First-principles data

- 1T-VS₂ in P-3m1, +2.4% axial strain in the [11-20] direction: r²SCAN total magnetic moment per atom 0.33 μB/atom
- HHgOF in Pnma: PBEsol (remark: without LO-TO splitting) highest optical phonon frequency at Γ 3098 cm⁻¹
- CsAgBr₂ in R-3m: TM V/N 32.6 A^3/atom; vs measured: CsAgBr2 (Cmcm): volume = 33.86 Å³/atom (diffraction)
- Cd₄ZnSTe₄ in R3m, biaxially strained by -1% in the (11-20) plane: PBEsol energy relative to the unstrained structure 1.446 meV per atom, average in-plane stress (σxx + σyy)/2 (tensile > 0) -0.750 GPa
- CaAuPdGe₂ in I-4m2: PBEsol near-Fermi-level density of states (DOS, window half-width ≈ 0.2 eV) 0.442 states/eV per atom, Voigt–Reuss–Hill shear modulus 25.83 GPa, Young's modulus (Voigt–Reuss–Hill average) 70.92 GPa, c11 140.6 GPa, c12 48.74 GPa, c13 79.81 GPa
- MnCo₅As in P4/mmm: PBEsol (remark: doubtful: the cells may be in different spin or electronic states, so their differences needn't come from the stated change) near-Fermi-level density of states (DOS, window half-width ≈ 0.2 eV) 0.985 states/eV per atom, degree of spin polarisation around EF -49.61 %, largest on-site spin moment 1.745 μB
- CsRbCaClI₃ in Imm2: r²SCAN maximum phonon frequency at Γ (simulation cell) 272.4 cm⁻¹
- Y₁₀CuAu in I4/mmm: PET-OMat-S (machine-learned potential) Voigt–Reuss–Hill shear modulus 19.78 GPa, Young's modulus (Voigt–Reuss–Hill average) 51.15 GPa, c11 63.31 GPa, c12 30.28 GPa, c13 33.40 GPa, c33 51.08 GPa